{"formula": "orthorhombic Ga2SSe2", "sg": "Imm2", "xc": "TASK", "calculated energy gap [eV]": 2.64}
{"formula": "trigonal Sc2O2Se", "sg": "P-3m1", "xc": "r2SCAN", "B0 [GPa]": 137}
{"formula": "W3VCN", "sg": "Imm2", "case": "-1.5% biaxial strain in the (010) plane", "xc": "r2SCAN", "cell parameter a [Å]": 4.152, "b lattice parameter [Å]": 4.277, "length of lattice vector c [Å]": 7.750, "density ρ [g/cm3]": 15.16, "average distance from each atom to its closest neighbor [Å]": 2.049, "shortest C–neighbor distance in the first coordination shell [Å]": 2.060}
{"formula": "hexagonal W4AlC2As", "sg": "P-6m2", "xc": "PBEsol", "remark": "doubtful: the cell is unstable against strain in DFT", "C11 [GPa]": 346.3, "C12 [GPa]": 110.6, "C13 [GPa]": 196.9, "C33 [GPa]": 379.3, "C44 [GPa]": -151.7}
{"formula": "AuB4", "sg": "R-3m", "xc": "r2SCAN", "heat of formation [eV atom⁻¹]": 0.59}
{"formula": "Zr2Pt2GeSn", "sg": "R3m", "xc": "MGGAC", "calculated energy gap [eV]": 1.02}
{"formula": "AuF2", "sg": "Cmce", "xc": "LDA (VWN)", "DOS near EF (about ±0.2 eV) [states/eV per atom]": 0.485}
{"formula": "kesterite-type copper zinc tin selenide", "case": "under 4.5 GPa pressure", "xc": "GW (G0W0@r2SCAN)", "calculated Eg^dir [eV]": 0.439, "lab value": "Cu2ZnSnSe4 (I-4) at ambient pressure: band gap = 1.0 eV (direct)"}
{"formula": "trigonal TiWP2", "sg": "P-3m1", "xc": "PBEsol", "electrical resistivity at 300 K [micro-ohm cm]": 29.9}
{"formula": "orthorhombic HfNb5Pd2", "sg": "Immm", "case": "biaxially strained by -2% in the (100) plane", "xc": "PBEsol", "remark": "without LO-TO splitting", "highest-frequency Γ mode without LO–TO splitting [1/cm]": 235}
{"formula": "tetragonal Ba2Ag2SeTeF2", "sg": "P4mm", "xc": "r2SCAN", "frequency of the lowest Γ-point optical mode (negative values denote imaginary frequencies) [1/cm]": 40.29}
{"formula": "tetragonal NbMoN", "sg": "P4/nmm", "xc": "r2SCAN", "remark": "without LO-TO splitting", "highest-frequency Γ mode without LO–TO splitting [1/cm]": 583}
{"formula": "tetragonal Sr4SbBiO", "sg": "I4mm", "xc": "LDA", "heat of formation [eV atom⁻¹]": -1.80}
{"formula": "monoclinic BaAs3", "sg": "C2/m", "xc": "r2SCAN", "cell volume per atom [A^3/atom]": 28.1}
{"formula": "rhombohedral RbTlS", "sg": "R3m", "xc": "r2SCAN+D3(BJ)-ATM", "cell volume per atom [A^3/atom]": 33.5}
{"formula": "hexagonal MgTi4InN2", "sg": "P-6m2", "xc": "PET-MAD-S 1.6 (machine-learned potential)", "B0 [GPa]": 115}
{"formula": "tetragonal LuAgO", "sg": "P4/nmm", "xc": "SevenNet-l3i5 (machine-learned potential)", "remark": "without LO-TO splitting", "highest-frequency Γ mode without LO–TO splitting [1/cm]": 486}
{"formula": "rhombohedral IrCo4", "sg": "R-3m", "xc": "PBEsol", "net magnetization [μB/atom]": 1.34}
{"formula": "rhombohedral TiTa3Zr2N6", "sg": "R32", "xc": "HSE06", "cell volume per atom [A^3/atom]": 10.7}
{"formula": "Zr4V3CrGe4", "sg": "C2/m", "xc": "HSE06", "DOS near EF (about ±0.4 eV) [states/eV per atom]": 0.340}
{"formula": "tetragonal TaAu5", "sg": "P4/mmm", "xc": "LDA", "remark": "doubtful: it includes the strain energy of another functional's geometry", "heat of formation [eV atom⁻¹]": -0.05}
{"formula": "tetragonal MgPt2In", "sg": "I4/mmm", "case": "biaxially strained by -1.5% in the (001) plane", "xc": "r2SCAN", "cell parameter a [Å]": 4.120, "length of lattice vector c [Å]": 7.653, "density ρ [g/cm3]": 13.53, "average distance from each atom to its closest neighbor [Å]": 2.812, "shortest Mg–neighbor distance in the first coordination shell [Å]": 2.812, "longest Mg–neighbour distance in the first coordination sphere [Å]": 2.913}
{"formula": "rhombohedral Ag2SnSb", "sg": "R3m", "xc": "LDA", "remark": "doubtful: it includes the strain energy of another functional's geometry", "heat of formation [eV atom⁻¹]": 0.11}
{"formula": "rhombohedral MgCdZn5O7", "sg": "R3m", "xc": "r2SCAN+D3(BJ)", "electron effective mass [m_0]": 0.22}
{"formula": "tetragonal SrYSi", "sg": "P4/nmm", "xc": "PBEsol", "electrical resistivity at 300 K [micro-ohm cm]": 107.0}
{"formula": "tetragonal Ti3Cu4", "sg": "I4/mmm", "case": "uniaxially strained by -1% along [001]", "xc": "HISS", "calculated energy gap [eV]": 0.00}
{"formula": "orthorhombic TaB2 (tantalum diboride)", "sg": "Pmmn", "xc": "MACE-MPA-0 (machine-learned potential)", "cell volume per atom [A^3/atom]": 10.3, "lab value": "TaB2 (P6/mmm): volume = 8.98 Å³/atom (diffraction)"}
{"formula": "monoclinic K2GaInO4", "sg": "P2/m", "xc": "r2SCAN+D3(BJ)-ATM", "frequency of the lowest Γ-point optical mode (negative values denote imaginary frequencies) [1/cm]": 111.9, "average electronic part of the relative permittivity": 3.558, "directionally averaged long-wavelength refractive index": 1.886}
{"formula": "CsRbSn2O3", "sg": "R-3m", "xc": "HSE06", "remark": "without LO-TO splitting", "highest-frequency Γ mode without LO–TO splitting [1/cm]": 697}
{"formula": "tetragonal AgFeI4", "sg": "I-4", "xc": "AM05", "remark": "not the ground state", "C44 [GPa]": 7.18, "maximum local spin moment [μB]": 3.521, "Hill-averaged Poisson ratio": 0.287, "polycrystalline longitudinal sound velocity [km/s]": 1.819, "S-wave velocity of the polycrystalline material [km/s]": 0.993, "θD^el [K]": 99.15}
{"formula": "orthorhombic Sn3SiGe4", "sg": "Amm2", "xc": "HSE06", "frequency of the lowest Γ-point optical mode (negative values denote imaginary frequencies) [1/cm]": 46.05}
{"formula": "HP-clinoenstatite magnesium metasilicate", "case": "biaxially strained by -2.25% in the (001) plane", "xc": "AM05", "ΔE vs. the undeformed cell [meV per atom]": 8.076, "average in-plane normal stress (+ tensile, − compressive) [GPa]": -5.551}